Simulation summary

Q: What does r²SCAN+rVV10 give for rhombohedral Nb2TaSe5 in R3m?
A: The volume per atom is 21.3 Å^3/atom.

Task: estimate the DFT (r2SCAN) result for Sc2TiSi in P42/n.
Answer: volume per atom 19.6 Å^3/atom

Q: What does DFT (r2SCAN) give for orthorhombic CoHf2SrP4 in Cmcm?
A: The volume per atom is 19.7 Å^3/atom.

Q: What does r²SCAN+U give for orthorhombic chromium(III) fluoride in Imma?
A: The volume per atom is 12.5 Å^3/atom.

Q: What does DFT (r2SCAN) give for orthorhombic PdMnSi in Pnma?
A: The volume per atom is 14.1 Å^3/atom.

Q: What does r²SCAN+rVV10 give for monoclinic AuCuGeSe3 in P21/c?
A: The volume per atom is 23.1 Å^3/atom.

Task: estimate the DFT (r2SCAN) result for tetragonal NiAgLi4O3 in P4/mmm.
Answer: volume per atom 10.3 Å^3/atom

Q: What does DFT (r2SCAN) give for monoclinic V6MgO15 in Cm?
A: The volume per atom is 12.1 Å^3/atom.

Task: estimate the DFT (r2SCAN) result for tetragonal MoIn2O6 in P42/mnm.
Answer: volume per atom 12.3 Å^3/atom

Task: estimate the r²SCAN+rVV10 result for monoclinic Sb2SiS6 in C2.
Answer: volume per atom 25.6 Å^3/atom

Task: estimate the r²SCAN+rVV10 result for monoclinic PmP2O6Br in P21/c.
Answer: volume per atom 16.1 Å^3/atom

Task: estimate the DFT (PBEsol) result for monoclinic Ni3FeGe4 in Pm.
Answer: volume per atom 13.0 Å^3/atom

Q: What does r²SCAN+U give for triclinic TaScMgO5 in P-1?
A: The volume per atom is 11.6 Å^3/atom.

Q: What does DFT (r2SCAN) give for monoclinic AlMoYC in C2/m?
A: The volume per atom is 16.2 Å^3/atom.

Q: What does DFT (r2SCAN) give for rhombohedral In2GdO4 in R-3m?
A: The volume per atom is 15.3 Å^3/atom.

Q: What does r²SCAN+rVV10 give for YRuGaSb3 in P1 (no spin)?
A: The volume per atom is 24.6 Å^3/atom.

Task: estimate the hybrid DFT (HSE06) result for tetragonal Cu2Ag2O3 in I41/amd.
Answer: volume per atom 13.4 Å^3/atom
Measurements on it find a volume of 13.22 Å³/atom (diffraction).

Q: What does r²SCAN+rVV10 give for BPTeSe3 in P1?
A: The volume per atom is 24.0 Å^3/atom.

Task: estimate the r²SCAN+rVV10 result for monoclinic Be2ZnTe3 in Cc.
Answer: volume per atom 24.1 Å^3/atom

Q: What does DFT (r2SCAN) give for monoclinic OsRu3LaNaAs4 in P2?
A: The volume per atom is 18.8 Å^3/atom.

Task: estimate the DFT (r2SCAN) result for tetragonal Be2LiBO4 in I-42m.
Answer: volume per atom 6.9 Å^3/atom

Q: What does r²SCAN+U give for Sr3NiO4 in Pnnm?
A: The volume per atom is 14.8 Å^3/atom.

Q: What does DFT (r2SCAN) give for Mg3W5Ag2 in Cmme?
A: The volume per atom is 16.9 Å^3/atom.

Q: What does r²SCAN+rVV10 give for CuMn4SbTe3 in Cm?
A: The volume per atom is 25.6 Å^3/atom.